DFT results

Crystal  Space group  Case  Theory  Share of the lattice thermal conductivity that is tunnelling between modes at 300 K by the Boltzmann equation in a learned potential [%]  Share of the heat-carrying phonons' scattering that is by four-phonon collisions at 300 K by the Boltzmann equation in a learned potential [%]  Free path beyond which half of the heat is carried at 300 K by the Boltzmann equation in a learned potential [nm]  Lattice thermal conductivity along a at 300 K by the Boltzmann equation in a learned potential [W/(m K)]  Lattice thermal conductivity along b at 300 K by the Boltzmann equation in a learned potential [W/(m K)]  Lattice thermal conductivity along c at 300 K by the Boltzmann equation in a learned potential [W/(m K)]  measured
K4NaLiP18  P1  temperature: 300  Boltzmann equation in PET-MAD, on a structure that the potential relaxed and DFT didn't  57.52  20.5  5.7  0.28  0.27  0.27  -
ZnGa2O4  Fd-3m  temperature: 300  Boltzmann equation in PET-MAD, on a structure that the potential relaxed and DFT didn't  3.67  3.1  115.7  21.23  21.23  21.23  thermal conductivity = 19.46 W/(m K) (polycrystal, 295 K), thermal conductivity = 22.1 W/(m K) (spinel, single crystal, 298 K)
NaNpSbO6  P312  temperature: 300  Boltzmann equation in PET-OMat, on a structure that the potential relaxed and DFT didn't  6.00  9.0  20.5  6.24  6.24  1.05  -
PbYAlTe4  Pnma  temperature: 300  Boltzmann equation in PET-MAD, on a structure that the potential relaxed and DFT didn't  13.08  10.3  27.7  0.60  0.90  0.99  -
alpha-Zn3P2  P42/nmc  temperature: 300  Boltzmann equation in PET-MAD, on a structure that the potential relaxed and DFT didn't  55.49  21.2  1.2  0.83  0.83  0.61  -
Lu2Si2O7  C2/m  temperature: 300  Boltzmann equation in PET-MAD, on a structure that the potential relaxed and DFT didn't  2.66  10.8  57.3  9.35  6.21  8.43  thermal conductivity = 8.7 W/(m K) (polycrystal, 295 K, steady-state thermoreflectance), thermal conductivity = 4.4 W/(m K) (295 K)
La3Ga5O12  Ia-3d  temperature: 300  Boltzmann equation in PET-MAD, on a structure that the potential relaxed and DFT didn't  11.40  3.2  198.8  6.72  6.72  6.72  -
Li6SbTe4I3  R3  temperature: 300  Boltzmann equation in PET-MAD, on a structure that the potential relaxed and DFT didn't  7.47  16.9  48.2  1.22  1.22  1.25  -
NiAs2O6  P-31m  temperature: 300  Boltzmann equation in PET-OMat, on a structure that the potential relaxed and DFT didn't  1.79  4.7  37.0  18.95  18.95  11.03  -
Na2CuNpO4  Cmmm  temperature: 300  Boltzmann equation in PET-OMat, on a structure that the potential relaxed and DFT didn't  9.00  17.0  7.8  0.85  2.69  3.05  -
Mg2BeN2  R-3m  temperature: 300, grain: 20  Boltzmann equation in PET-MAD, on a structure that the potential relaxed and DFT didn't  0.40  3.9  67.1  42.98  42.98  43.40  -
Ba3LaAlSiO8  Pc  temperature: 300  Boltzmann equation in PET-MAD, on a structure that the potential relaxed and DFT didn't  35.81  10.8  10.2  1.13  1.31  0.98  -
Na2AgAuO4  P2/m  temperature: 300  Boltzmann equation in PET-MAD, on a structure that the potential relaxed and DFT didn't  2.25  10.6  30.0  2.84  32.61  4.49  -
Sr2PbSi3O9  P-1  temperature: 300  Boltzmann equation in PET-MAD, on a structure that the potential relaxed and DFT didn't  20.98  6.2  12.7  1.64  1.08  1.30  -
Ba2HgTe3  Pnma  temperature: 300  Boltzmann equation in PET-MAD, on a structure that the potential relaxed and DFT didn't  23.07  10.6  12.0  0.55  0.69  0.43  -
TlBi3HfSi3O13  P63  temperature: 300  Boltzmann equation in PET-MAD, on a structure that the potential relaxed and DFT didn't  43.24  10.9  5.5  0.69  0.69  1.66  -
In15As13S3  R3m  temperature: 300, grain: 50  Boltzmann equation in PET-MAD, on a structure that the potential relaxed and DFT didn't  3.01  14.6  407.2  8.51  8.51  9.36  -
CuO  P42/mmc  temperature: 300  Boltzmann equation in PET-OMat, on a structure that the potential relaxed and DFT didn't  1.10  9.4  60.5  29.50  29.50  23.77  CuO (C2/c): thermal conductivity = 13.5 W/(m K) (298 K), thermal conductivity = 17.7 W/(m K) (ceramic, 311 K, bulk density 6.76 g/cm3)
Li2CaSiO4  I-42m  temperature: 300  Boltzmann equation in PET-MAD, on a structure that the potential relaxed and DFT didn't  5.12  11.9  19.5  8.49  8.49  5.37  -
Nd2PdPtO5  P2/m  temperature: 300  Boltzmann equation in PET-OMat, on a structure that the potential relaxed and DFT didn't  4.99  6.1  38.1  4.89  6.83  5.37  -
GeSi2N4  P21/m  temperature: 300  Boltzmann equation in PET-MAD, on a structure that the potential relaxed and DFT didn't  0.00  3.0  204.7  57.98  151.12  54.39  -
MgH2  P-31m  temperature: 300  Boltzmann equation in PET-MAD, on a structure that the potential relaxed and DFT didn't  1.22  6.4  54.8  18.43  18.43  18.21  -
NaGa3SnP4  P3m1  temperature: 300  Boltzmann equation in PET-MAD, on a structure that the potential relaxed and DFT didn't  0.82  13.9  44.3  12.08  12.08  1.86  -
ordered Ga0.5Al0.5Sb0.5As0.5  Pmm2  temperature: 300  Boltzmann equation in PET-MAD, on a structure that the potential relaxed and DFT didn't  0.39  10.3  226.4  24.91  23.90  13.38  -
CaPd3O4  Pm-3n  temperature: 300  Boltzmann equation in PET-MAD, on a structure that the potential relaxed and DFT didn't  4.16  9.5  33.8  11.14  11.14  11.14  -
PbAl2O4  P21  temperature: 300  Boltzmann equation in PET-MAD, on a structure that the potential relaxed and DFT didn't  33.94  12.5  3.1  1.81  1.61  1.83  -
LiTlCuInTe4  I-4  temperature: 300  Boltzmann equation in PET-MAD, on a structure that the potential relaxed and DFT didn't  1.13  19.2  123.6  4.02  4.02  3.75  -
LiBC  P-6m2  temperature: 300  Boltzmann equation in PET-MAD, on a structure that the potential relaxed and DFT didn't  0.27  10.8  37.9  105.64  105.64  22.30  -
Nd2NiO4  P42/ncm  temperature: 300  Boltzmann equation in PET-OMat, on a structure that the potential relaxed and DFT didn't  26.05  7.5  8.2  2.46  2.46  2.35  -
Cs2Ba2ZrSb2Te2  P21/c  temperature: 300  Boltzmann equation in PET-MAD, on a structure that the potential relaxed and DFT didn't  49.26  25.3  3.5  0.27  0.23  0.26  -
Cu3PdO4  P42/m  temperature: 300  Boltzmann equation in PET-MAD, on a structure that the potential relaxed and DFT didn't  4.33  4.8  41.7  9.13  9.13  8.61  -
LaY3W2O12  P21/c  temperature: 300  Boltzmann equation in PET-MAD, on a structure that the potential relaxed and DFT didn't  27.00  2.0  18.7  2.39  2.02  2.59  -